DFT results

Zn16ReP7N24 [Cm] was studied in r²SCANh, where its heat of formation equals -0.49 eV atom⁻¹. Within r²SCAN+rVV10, wolframite-type NiMoO4 [P2/c] is found to have a maximum on-site magnetic moment of 1.59 Bohr magnetons, a magnetization of 0.00 T and an energy by which FM order is favored over the best competing order of -24 meV per magnetic atom. Experiment gives NiMoO4 (C2/m) an ordered moment of 1.45 μB (for Ni, 1.5 K, neutron powder diffraction). Within r2SCAN, the InAl2N3(010) surface [Cmc21] is found to have an E_vac − E_VBM of 5.54 eV. TiCoCu2 [Pmmn] was studied in r²SCAN, from the Fermi surface, where its mean plasma frequency equals 2.64 eV. Within PBEsol, Zr3Pt10Au2 [P3m1] is found to have a heat of formation of -0.84 eV atom⁻¹. Cu8Cd7PdAl8S24 [P1] was studied in r²SCANh, where its maximum on-site magnetic moment equals 0.77 Bohr magnetons and its magnetization equals 0.02 T. Within G0W0@r²SCAN, CaB2O4 [Pbcn] is found to have a theoretical Eg^G₀W₀ of 8.56 eV. Within HSEsol, Cu5InSi2Se8 [P1] is found to have a net magnetization of 0.00 Bohr magnetons per atom. Within r2SCAN, HgCdOSe [Pca21] is found to have a modulus of elasticity in shear of 14 GPa and a Young modulus of 39 GPa. RuPtSn2 [P-3m1] was studied in r2SCAN, where its net magnetization equals 0.00 Bohr magnetons per atom. Within r²SCAN+rVV10, Li2Cr2O7 [P21/c] is found to have a heat of formation of -2.00 eV atom⁻¹. Within r²SCAN+rVV10, CsC8Te [P-1] is found to have a density ρ of 3.41 g/cm^3, a decomposition energy ΔEd (compound minus competing phases) of 39 meV per atom, a cohesive energy Ec of 6.68 eV atom⁻¹ and a DOS(EF) of 0.08 per eV per atom. Mg11Mo12O48 [P-1] was studied in r²SCAN+U (remark: the magnetic order is undecided), where its maximum on-site magnetic moment equals 0.45 Bohr magnetons, its magnetization equals 0.00 T and its energy by which FM order is favored over the best competing order equals -1 meV per magnetic atom. the Sc5Pd4Pt5ZnSn4(110) surface [I-4] was studied in r2SCAN, where its workfunction equals 4.00 eV. Within HSE06, RaWS4 [P4/nbm] is found to have a theoretical band-gap energy of 1.98 eV. AgCu3I4 [R3m] was studied in r2SCAN, where its density ρ equals 5.75 g/cm^3, its decomposition energy ΔEd (compound minus competing phases) equals 30 meV per atom and its cohesive energy Ec equals 2.66 eV atom⁻¹.